Computed values

| Compound | Symmetry | System | observed | Functional | Result |
|---|---|---|---|---|---|
| PdNi₂TaTi₂Ge₃ | Amm2 | biaxial ε∥ = -0.75%, (001) plane | - | DFT-PBEsol | lattice parameter a 3.681 Å; unit-cell edge length b 10.65 Å; unit-cell parameter c 6.470 Å; density 9.406 g/cm³; average nearest-neighbor distance ⟨dNN⟩ 2.445 Å; smallest first-neighbour distance of tantalum 2.587 Å |
| NbTaVC₃ | P3m1 | - | - | DFT-PBEsol | lattice parameter a 3.086 Å; unit-cell parameter c 7.476 Å; density 9.720 g/cm³; average nearest-neighbor distance ⟨dNN⟩ 2.156 Å |
| ordered In₀.₇₅Ga₀.₂₅P₀.₂₅As₀.₇₅ | Pmm2 | biaxial ε∥ = -3%, (001) plane | - | DFT-PBEsol | lattice parameter a 4.062 Å; unit-cell edge length b 8.147 Å; unit-cell parameter c 6.121 Å; density 5.493 g/cm³; average nearest-neighbor distance ⟨dNN⟩ 2.481 Å; smallest first-neighbour distance of indium 2.519 Å |
| CsCl-type HgMn | Pm3̄m | biaxial ε∥ = -1.5%, (111) plane | unstrained HgMn (CsCl type, Pm-3m): a = 3.315 Å | DFT-PBE | lattice parameter a 3.287 Å; density 11.96 g/cm³; average nearest-neighbor distance ⟨dNN⟩ 2.831 Å; smallest first-neighbour distance of manganese 2.831 Å; longest center-to-vertex distance in the Mn coordination polyhedron 2.893 Å; ε⊥ (normal to the (111) plane) 0.953 % |
| GeSi₂ | Imma | - | - | DFT-PBEsol | lattice parameter a 3.893 Å; unit-cell edge length b 11.68 Å; unit-cell parameter c 5.507 Å; density 3.416 g/cm³; average nearest-neighbor distance ⟨dNN⟩ 2.368 Å |
| Ga₆P₂AsSb₃ | Pm | biaxial ε∥ = -1.6%, (001) plane | - | DFT-PBEsol | lattice parameter a 7.009 Å; unit-cell edge length b 4.047 Å; unit-cell parameter c 10.15 Å; density 5.307 g/cm³; average nearest-neighbor distance ⟨dNN⟩ 2.447 Å; smallest first-neighbour distance of phosphorus 2.367 Å |
| wurtzite cadmium sulfide | P6₃mc | - | a = 4.135, c = 6.749 Å (wurtzite, 298 K), density 4.82 g/cm³ (300 K) | DFT-PBEsol | lattice parameter a 4.118 Å; unit-cell parameter c 6.703 Å; density 4.874 g/cm³; average nearest-neighbor distance ⟨dNN⟩ 2.518 Å |
| SnZrHfS₆ | P3m1 | biaxial ε∥ = +1%, (0001) plane | - | PBE+D3(BJ) | lattice parameter a 3.669 Å; unit-cell parameter c 17.16 Å; density 4.819 g/cm³; average nearest-neighbor distance ⟨dNN⟩ 2.566 Å; smallest first-neighbour distance of zirconium 2.562 Å; longest center-to-vertex distance in the Zr coordination polyhedron 2.563 Å |
| Ti₃SrBa₂O₉ | Amm2 | -0.75% axial strain in the [100] direction | - | DFT (r2SCAN) | lattice parameter a 3.926 Å; unit-cell edge length b 16.97 Å; unit-cell parameter c 5.681 Å; density 5.703 g/cm³; average nearest-neighbor distance ⟨dNN⟩ 2.070 Å; smallest first-neighbour distance of strontium 2.699 Å |
| CdCa₂Ge | Fmmm | +1% axial strain in the [001] direction | - | DFT-PBE | lattice parameter a 7.929 Å; unit-cell edge length b 10.16 Å; unit-cell parameter c 10.30 Å; density 4.245 g/cm³; average nearest-neighbor distance ⟨dNN⟩ 3.188 Å; smallest first-neighbour distance of germanium 3.206 Å |
| Ga-jadeite (GaNaSi₂O₆) | - | +2.25% axial strain in the [100] direction | GaNaSi2O6 (C2/c): a = 9.555, b = 8.701, c = 5.269 Å (single crystal, 295 K, single-crystal X-ray diffraction, on the paper's own axes) | DFT-PBE | lattice parameter a 9.946 Å; unit-cell edge length b 8.787 Å; unit-cell parameter c 5.357 Å; density 3.674 g/cm³; average nearest-neighbor distance ⟨dNN⟩ 1.744 Å; smallest first-neighbour distance of sodium 2.411 Å |
| BiSbSe₃ | Pnma | -1% axial strain in the [010] direction | - | PBE+D3(BJ) | lattice parameter a 11.61 Å; unit-cell edge length b 4.012 Å; unit-cell parameter c 11.50 Å; density 7.040 g/cm³; average nearest-neighbor distance ⟨dNN⟩ 2.739 Å; smallest first-neighbour distance of antimony 2.648 Å |
| ScTaIn2As2 | F222 | - | - | DFT-PBEsol | lattice parameter a 5.319 Å; unit-cell edge length b 9.119 Å; unit-cell parameter c 9.338 Å; density 8.877 g/cm³; average nearest-neighbor distance ⟨dNN⟩ 2.791 Å; smallest first-neighbour distance of arsenic 2.789 Å |
| MoTaSe₄ | P3̄m1 | - | - | PBE+D3(BJ) | lattice parameter a 3.354 Å; unit-cell parameter c 25.34 Å; density 7.978 g/cm³; average nearest-neighbor distance ⟨dNN⟩ 2.562 Å; smallest first-neighbour distance of selenium 2.542 Å; longest center-to-vertex distance in the Se coordination polyhedron 2.582 Å |
| SnZnCu₂O₄ | P4mm | - | - | r²SCAN+D3(BJ) | lattice parameter a 3.830 Å; unit-cell parameter c 7.430 Å; density 5.717 g/cm³; average nearest-neighbor distance ⟨dNN⟩ 1.982 Å; smallest first-neighbour distance of zinc 1.974 Å; longest center-to-vertex distance in the Zn coordination polyhedron 1.974 Å |
| Ni6AuHg | P-6m2 | +1.5% biaxial strain in the (11-20) plane | - | DFT-PBEsol | lattice parameter a 5.240 Å; unit-cell parameter c 4.279 Å; density 12.42 g/cm³; average nearest-neighbor distance ⟨dNN⟩ 2.491 Å; smallest first-neighbour distance of nickel 2.435 Å; longest center-to-vertex distance in the Ni coordination polyhedron 2.805 Å |